Compound	Space group	System	Method	Remark	Result	experiment
tetragonal BaTi$_2$SnS$_6$ (barium titanium tin sulfide)	P4/mmm	pressurized to 1 GPa	DFT (PBEsol)	doubtful	mean density of states in a window of roughly ±0.2 eV centred on E$_F$ 0.260 states/eV per atom	-
orthorhombic AlNbO$_2$Se$_2$	Cmmm	-	SCAN	-	mean density of states in a window of roughly ±0.2 eV centred on E$_F$ 0.339 states/eV per atom	-
tetragonal HfZrN$_2$ (hafnium zirconium nitride)	P4/mmm	fixed HfTiN$_2$ cell	RPBE	-	mean density of states in a window of roughly ±0.2 eV centred on E$_F$ 0.291 states/eV per atom; average Fermi velocity 10.51 10⁵ m/s	-
tetragonal sodium	I4/mmm	-	DFT-LDA	-	mean density of states in a window of roughly ±0.2 eV centred on E$_F$ 0.432 states/eV per atom; average Fermi velocity 10.99 10⁵ m/s; shear modulus (VRH average) 3.10 GPa; aggregate Young's modulus Y (VRH) 8.35 GPa; single-crystal elastic constant C11 10.23 GPa; single-crystal elastic constant C12 8.59 GPa	Na (Im-3m): shear modulus 2.1 GPa (Voigt-Reuss-Hill average of measured elastic constants); Na (bcc, Im-3m): Young's modulus 6.8 GPa
hexagonal MoNbSe$_4$ (molybdenum niobium selenide)	P$\bar{6}$m2	-	DFT (PBEsol)	-	mean density of states in a window of roughly ±0.2 eV centred on E$_F$ 0.459 states/eV per atom	-
trigonal GaAlNSb	P3m1	-	DFT (PBE)	-	mean density of states in a window of roughly ±0.2 eV centred on E$_F$ 0.372 states/eV per atom	-
CdSnSe2	P4mm	-	rev-vdW-DF2	-	mean density of states in a window of roughly ±0.2 eV centred on E$_F$ 0.231 states/eV per atom; average Fermi velocity 4.066 10⁵ m/s	-
orthorhombic Co-Cu-Al compound CoCuAl	Imma	pressurized to 12 GPa	r2SCAN meta-GGA	-	mean density of states in a window of roughly ±0.2 eV centred on E$_F$ 0.387 states/eV per atom; spin polarization near E$_F$ 18.95 %; maximum site-projected spin moment 1.235 μ_B	-